D022 TaNi3 [I4/mmm], -1.2% biaxial strain in the (001) plane by BEEF-vdW -> cell volume per atom 12 A^3/atom [experiment: unstrained TaNi3 (I4/mmm): volume 12.26 Å³/atom (diffraction)]
ordered Ta₀.₅Nb₀.₅Au [P4/mmm, no. 123], in the TaNbPd₂ lattice by HSE12s -> theoretical band gap E_g 0.0 eV
PbGe2Si5 [Cm] by LDA (remark: without LO-TO splitting) -> highest phonon wavenumber at q = 0 (without LO–TO splitting) 500 cm-1
CuCdZnO₃ [P3̄m1, no. 164] by PBEsol+DMFT -> theoretical band gap E_g 2.0 eV
Cs4Bi3SbN4 [Cm] by PET-OMAD-S (machine-learned potential) -> S-wave velocity of the polycrystalline material 1.125 km s⁻¹, Debye temperature (elastic) 110.9 K
Sr₂AuZn [R3m, no. 160] by HSEsol -> lowest zone-center optical phonon frequency (negative if imaginary) 70.14 cm-1
AgO [P42/mmc] by GGA-PBEsol -> elastic stiffness coefficient c13 122.2 GPa, elastic stiffness coefficient c33 224.2 GPa, elastic stiffness coefficient c44 4.77 GPa, Poisson's ratio (Voigt–Reuss–Hill average) 0.460
AuCuCoSn [P3m1, no. 156], at 10 GPa by HSEsol -> cell volume per atom 15 A^3/atom
RbCdSbBr₆ [P312, no. 149] by HSE -> theoretical band gap E_g 3.8 eV
CsBiIn₂Br₆ [R3, no. 146] by PET-OMat-S (machine-learned potential) -> lowest zone-center optical phonon frequency (negative if imaginary) 24.36 cm-1
Ti3ZnAlIn [I4/mmm] by PBEsol+DMFT -> largest screened d-shell local moment in the paramagnetic phase 0.434 Bohr magnetons, largest instantaneous d-shell magnetic moment 1.733 Bohr magnetons, quasiparticle mass renormalisation 1.444
ordered Zr₁.₅Ti₀.₅N [Amm2, no. 38] by r²SCAN -> bulk resistivity at room temperature 36 uOhm cm
Sn₃S₄Se₂ [C2/m, no. 12], under uniaxial strain of -1.5% in the [010] direction by rVV10 (remark: without LO-TO splitting) -> highest phonon wavenumber at q = 0 (without LO–TO splitting) 298 cm-1
CaPtSiGe₂ [I4mm, no. 107], (110) in-plane biaxial strain of +2.4% by GGA-PBEsol -> DOS near E_F (about ±0.2 eV) 0.323 states/eV per atom, energy relative to the unstrained structure 8.553 meV atom⁻¹, average in-plane stress (tensile positive) 3.097 GPa
PbSi₂Ge₃ [Imm2, no. 44] by GGA-PBEsol -> Debye temperature (elastic) 303.9 K
Hf₂TaN [Cmmm, no. 65] by MACE-MPA-0 (machine-learned potential) -> formation energy from the elements -0.7 eV atom⁻¹